Task: estimate the PBE0 result for green phase BaTm2CuO5.
Answer: lattice constant a 12.004 Å, lattice constant b 5.589 Å and lattice constant c 7.055 Å
Experiment gives BaTm2CuO5 (Pnma) a = 12.095, b = 5.6, c = 7.06 Å (diffraction, on the paper's own axes).

Q: What does vdW-DF-cx give for NaYTe4O10 (P42/nbc)?
A: The lattice constant a is 8.934 Å and the lattice constant c is 13.424 Å.
As measured, it has a = 8.934, c = 13.485 Å (298 K, diffraction).

Q: What does r2SCAN-L give for KB6 (potassium hexaboride) (Pm-3m)?
A: The lattice constant a is 4.207 Å.
In experiments on it, a = 4.232 Å.

Q: What does revPBE give for MnGeP2 (I-42d)?
A: The lattice constant a is 5.597 Å and the lattice constant c is 10.687 Å.

Task: estimate the vdW-DF-cx result for monoclinic barium orthotitanate.
Answer: lattice constant a 6.090 Å, lattice constant b 7.638 Å, lattice constant c 11.783 Å and cell angle β 117.44 degrees

Q: What does DFT-PBE give for layered perovskite strontium pyroniobate (Cmc21)?
A: The lattice constant a is 3.974 Å, the lattice constant b is 27.239 Å and the lattice constant c is 5.795 Å.
In the lab, it shows a = 3.933, b = 26.726, c = 5.683 Å (diffraction, on the paper's own axes).

Q: What does r2SCAN+D3 give for orthorhombic tin selenide (Pnma)?
A: The lattice constant a is 11.527 Å, the lattice constant b is 4.115 Å and the lattice constant c is 4.595 Å.
In the lab, it shows a = 11.515, b = 4.159, c = 4.451 Å (on the paper's own axes).

Task: estimate the revPBE result for monoclinic potassium lutetium tungstate.
Answer: lattice constant a 11.027 Å, lattice constant b 10.433 Å, lattice constant c 7.715 Å and cell angle β 131.60 degrees
In experiments on it, a = 10.576, b = 10.214, c = 7.487 Å (single crystal, single-crystal X-ray diffraction, on the paper's own axes).

Q: What does r2SCAN0 give for CaV2O6 (C2/m)?
A: The lattice constant a is 10.123 Å, the lattice constant b is 3.624 Å, the lattice constant c is 7.079 Å and the cell angle β is 103.28 degrees.
In experiments on it, a = 10.063, b = 3.674, c = 7.04 Å (powder, synchrotron X-ray diffraction, on the paper's own axes).

Q: What does DFT-PBEsol give for Ag3VO4 (C2/c)?
A: The lattice constant a is 9.897 Å, the lattice constant b is 5.008 Å, the lattice constant c is 10.013 Å and the cell angle β is 115.31 degrees.
In experiments on it, a = 10.188, b = 4.975, c = 10.201 Å (single crystal, 153 K, single-crystal X-ray diffraction, on the paper's own axes).

Task: estimate the optB86b-vdW result for hcp ruthenium.
Answer: lattice constant a 2.707 Å and lattice constant c 4.271 Å
In the lab, Ru (P63/mmc) shows a = 2.71 Å (hcp).

Task: estimate the r2SCAN+rVV10 result for monoclinic KClO3 (P21/m).
Answer: lattice constant a 4.608 Å, lattice constant b 5.510 Å, lattice constant c 6.705 Å and cell angle β 106.99 degrees
In experiments on it, a = 4.657, b = 5.591, c = 7.099 Å (single crystal, single-crystal X-ray diffraction, on the paper's own axes).

Q: What does r2SCAN+rVV10 give for rock-salt holmium nitride?
A: The lattice constant a is 4.837 Å.
In the lab, HoN (Fm-3m) shows a = 4.874 Å (NaCl type).

Q: What does rVV10 give for B1 silver chloride?
A: The lattice constant a is 5.592 Å.
Experimentally, AgCl (Fm-3m) has a = 5.549 Å (chlorargyrite).

Q: What does MS2 give for D023 ZrAl3 (I4/mmm)?
A: The lattice constant a is 3.994 Å and the lattice constant c is 17.232 Å.
As measured, it has a = 4.016, c = 17.32 Å (tetragonal).

Q: What does DFT-r2SCAN give for rock-salt strontium selenide?
A: The lattice constant a is 6.274 Å.
Measurements on it find a = 6.23 Å (cF8).